We ran PBE on TiO [P4_2/mmc, No. 131] (at 10 GPa) and found that its calculated band gap Eg is 0.0 eV.
When cubic perovskite CaHfO3 [Pm-3m, No. 221] is calculated with revPBE, the calculated band gap Eg is 3.8 eV.
Measurements on In0.5Ga0.5N (alloy, wurtzite, P63mc) find a band gap of 1.75 eV (film, 295 K, optical absorption). When InGaN2 [P3m1] (+0.5% uniaxial strain along [0001]) is calculated with revPBE, the calculated band gap Eg is 0.3 eV.
We ran HSE06@PBE on LaYAl2O6 [P4/mmm, No. 123] and found that its calculated band gap Eg is 4.9 eV.
Measurements on GeS2 (phase not stated) find a band gap of 3.4 eV. We ran HSE06@PBE on GeS2 [I-42d, No. 122] and found that its calculated band gap Eg is 3.6 eV.
When K2AgSbCl6 [Fm-3m] is calculated with HSE06@PBE, the calculated band gap Eg is 2.1 eV.
When Sb3TeSe2 [P-3m1, No. 164] is calculated with HSE06 (remark: doubtful: the gap is so narrow that the bands may be crossed or inverted), the calculated band gap Eg is 0.1 eV.
We ran PBE on Ga2Sb3P3As2 [Imm2, No. 44] (on the lattice of Ga2Al3P3As2) and found that its calculated band gap Eg is 0.0 eV.
When Cu2SSe [P-6m2, No. 187] (at 6 GPa) is calculated with PBE, the calculated band gap Eg is 0.0 eV.
We ran GW (G0W0 from PBE) on Na2LiF3 [P-3m1, No. 164] (-2% biaxial strain in the (0001) plane) and found that its calculated band gap Eg is 11.0 eV.
When AgInBr2I2 [P2/m, No. 10] is calculated with optB86b-vdW, the calculated band gap Eg is 0.7 eV.
When Ba2OI2 [Cmmm] is calculated with HSE06@PBE, the calculated band gap Eg is 3.6 eV.